First-principles data

Compound; Symmetry; Case; Theory; Remark; Result; expt.
Y2Mo2O7; Fd-3m; -; WC; -; magnetization M 0.36 μ_B/atom; -
Ni3Li4O3F4; I4/mmm, No. 139; -; PBE+U; -; ΔE_f -2.33 eV/atom; -
ordered Hf0.5Ti0.5GeSi; F222, No. 22; -1.2% biaxial strain in the (001) plane; GGA-PBE; -; atomic volume 15.9 Å3/atom; -
TaNb3V2C3 (tantalum niobium vanadium carbide); Cm, No. 8; +6.75% shear strain between [001] and [010]; GGA-PBEsol; -; "density of states N(E) averaged over approximately E_F ± 0.2 eV 0.430 states/eV per atom; E_strain 17.34 meV atom⁻¹; τ_shear 6.324 GPa"; -
hexagonal-diamond Ge; -; -; r2SCAN meta-GGA; -; lowest ω_opt(Γ) (< 0 if imaginary) 57.87 cm⁻¹; -
SnS2 (tin sulfide); I-42d, No. 122; -; r2SCAN+rVV10; -; bulk modulus B_0 20 GPa; SnS2 (berndtite, P-3m1): bulk modulus 29 GPa (single crystal, linear P-V fit to 5 GPa, static compression)
ordered Sc0.5Al0.5N; R-3m, No. 166; +1% uniaxial strain along [11-20]; rSCAN; -; "reciprocal of the direction-averaged inverse hole effective mass 0.477 m_0; E_strain 1.156 meV atom⁻¹; uniaxial stress (+ tensile, − compressive) 3.984 GPa"; -
PtZrS2Se2; P-3m1, No. 164; -; PBE+D3(BJ); -; ΔE_f -0.95 eV/atom; -
B2NP; Cmm2; at 4.5 GPa; PBE+D3(BJ); -; lowest ω_opt(Γ) (< 0 if imaginary) -43.46 cm⁻¹; -
KY2CuS4 (potassium yttrium copper sulfide); Cmcm, No. 63; -0.5% biaxial strain in the (001) plane; GGA-PBE; doubtful: the differences between the cells may be largely numerical noise or rounding; effective mass of electrons 0.69 m_0; -
Sb2Te3; R-3m; at 6 GPa; r2SCAN+D3(BJ); -; atomic volume 28.9 Å3/atom; Sb2Te3 (R-3m) at ambient pressure: volume 31.24 Å³/atom (diffraction)
GeO2; I-4m2, No. 119; -; GGA-PBE; -; "mass density 3.260 g cm⁻³; unit-cell parameter a 9.127 Å; cell length c 5.119 Å"; GeO2 (amorphous, glass): density 3.65 g/cm³